First-principles data

When Ca3Ga4C6 (P6/mmm) is calculated with r²SCAN, the V/N is 16 A^3/atom.
When Hf4 Ir4 Pt3 Sb7 Sc3 (Imm2) is calculated with r²SCAN, the V/N is 21 A^3/atom.
We ran r²SCAN on Ag9 Au6 K1 Rb2 (P6/mmm) and found that its V/N is 22 A^3/atom.
When Fe1 Zn3 (P6_3/mmc) is calculated with r²SCAN, the V/N is 13 A^3/atom.
We ran r²SCAN on Pt2Sn2SeS (P21) and found that its V/N is 20 A^3/atom.
We ran r²SCAN+rVV10 on Ho4SnTe3 (I4/mmm) and found that its V/N is 29 A^3/atom.
When Sb2 Sn1 Te4 (R-3m) is calculated with rev-vdW-DF2, the V/N is 33 A^3/atom. When it is measured, the volume is 31.94 Å³/atom (diffraction).
When Cd2 Hg1 Sb4 Zn1 (P2_1) is calculated with HSE, the V/N is 28 A^3/atom.
We ran r²SCAN on spinel CuCr2Te4 and found that its V/N is 25 A^3/atom.
We ran GGA-PBEsol on Cu1 La1 Si3 (I4mm) and found that its V/N is 17 A^3/atom.
When Bi2 Co1 Mn1 O6 (R3) is calculated with r²SCAN+U, the V/N is 12 A^3/atom.
We ran HSE on Cu1 Ga1 Ge4 Ni4 Ti5 (R3m) and found that its V/N is 15 A^3/atom.
When GdMoO4 (C2/c) is calculated with r²SCAN+U, the V/N is 13 A^3/atom.
When Ge2 Ir1 Pt1 Ta1 Ti1 (Pmm2) is calculated with HSE, the V/N is 18 A^3/atom.
We ran r²SCAN+rVV10 on Ca2 F2 O2 (P-3m1) and found that its V/N is 13 A^3/atom.
When Be1 Cd2 S4 Zn1 (I-4) is calculated with r²SCAN+rVV10, the V/N is 20 A^3/atom.
When Bi2 Po5 (R-3m) is calculated with r²SCAN+D4, the V/N is 36 A^3/atom.
When Al3 C1 Ta3 (Fd-3m) is calculated with r²SCAN, the V/N is 14 A^3/atom.
When Ge2 Se6 Sn1 Ti1 (R3) is calculated with r²SCAN+rVV10, the V/N is 25 A^3/atom.
When Bi4Ti3O12 (R-3) is calculated with r²SCAN+U, the V/N is 12 A^3/atom. Measurements on Bi4Ti3O12 (Fmmm) find a volume of 12.97 Å³/atom (diffraction).
When Br2 Ca2 O1 (P2_1/c) is calculated with r²SCAN, the V/N is 25 A^3/atom.
We ran r²SCAN on Ir1 Mg1 O6 Sr3 (R-3c) and found that its V/N is 14 A^3/atom.
We ran r²SCAN on Mo1 N1 (P-6m2) and found that its V/N is 10 A^3/atom. Experiment gives Mo1 N1 (P63mc) a volume of 10.01 Å³/atom (diffraction).
We ran r²SCAN on Sc3 Si5 (P-62m) and found that its V/N is 17 A^3/atom.